## cubic Laves phase Pt2Gd
DFT-PBEsol results
ΔHf: -1.1 eV per atom
observed: formation enthalpy -299.9 kJ/mol (powder, direct synthesis calorimetry)

## gamma-dinickel orthosilicate
optB88-vdW results
ΔHf: -1.7 eV per atom
observed: formation enthalpy -328 kcal/mol (spinel, 298 K)

## natisite-type TiLi2GeO5
DFT-PBE results
ΔHf: -2.3 eV per atom

## chalcopyrite silver thioaluminate
PBE0 results
ΔHf: -0.9 eV per atom

## SrM in P6_3/mmc
revPBE results
ΔHf: -1.3 eV per atom

## BaCuSF in P4/nmm
r²SCAN+D4 results
ΔHf: -2.3 eV per atom

## beta-SnAg8Se6
DFT-r2SCAN results
remark: it relaxed far from the starting structure
ΔHf: -0.2 eV per atom
observed: formation enthalpy -320.4 kJ/mol (298 K, EMF)

## Mn2Ta Laves phase
B3LYP results
ΔHf: 0.1 eV per atom
observed: formation enthalpy -43 kJ/mol (give or take 0.026, by direct synthesis calorimetry)

## CsCl-type RhHf
HSE06, corrected for spin-orbit coupling results
ΔHf: -1.0 eV per atom
observed: formation enthalpy -192 kJ/mol (give or take 0.023)

## tetragonal Ru2Ge3
vdW-DF2 results
ΔHf: -0.1 eV per atom

## orthorhombic alpha-cuprous thiocyanate
LAK results
ΔHf: 0.1 eV per atom

## Cr23C6 in Fm-3m
vdW-DF3-opt2 results
ΔHf: -0.1 eV per atom
observed: formation enthalpy -87.2 kcal/mol (298 K)

## mercury(II) sulfate in Pmn2_1
vdW-DF3-opt2 results
ΔHf: -1.1 eV per atom
observed: formation enthalpy -166.6 kcal/mol (291 K)

## tetragonal sodium tetrathiophosphate in P-42_1c
PBE0 results
ΔHf: -1.0 eV per atom

## B2 OsTi
DFT-PBE results
ΔHf: -0.7 eV per atom

## tolbachite (CuCl2) in C2/m
r²SCAN+rVV10 results
ΔHf: -0.8 eV per atom
observed: formation enthalpy -220 kJ/mol (298 K)

## dysprosium ferrite in Pnma
r²SCAN+D3 results
ΔHf: -2.9 eV per atom
observed: formation enthalpy -1370 kJ/mol (298.15 K, solid-state electrochemical cells and DSC)

## thorium disilicide in P6/mmm
HSE06, corrected for spin-orbit coupling results
ΔHf: -0.7 eV per atom
observed: formation enthalpy -0.6015 eV/atom (hexagonal, 298 K)

## EuMnO3 in Pnma
DFT-r2SCAN results
ΔHf: -2.8 eV per atom

## famatinite-type Cu3SbSe4
HSE06, corrected for spin-orbit coupling results
ΔHf: -0.3 eV per atom
observed: formation enthalpy -178.6 kJ/mol (298 K, EMF)

## Au3Y in Pmmn
B3LYP results
ΔHf: -0.8 eV per atom

## uranium tetraboride in P4/mbm
vdW-DF2 results
ΔHf: -0.5 eV per atom
observed: formation enthalpy -58.7 kcal/mol (298 K)

## zinc-blende gallium mononitride in F-43m
optB86b-vdW results
ΔHf: -0.6 eV per atom
observed: GaN (P63mc): formation enthalpy -160 kJ/mol (298 K, thermochemical tables)

## Cu2La in P6/mmm
DFT-r2SCAN results
ΔHf: -0.2 eV per atom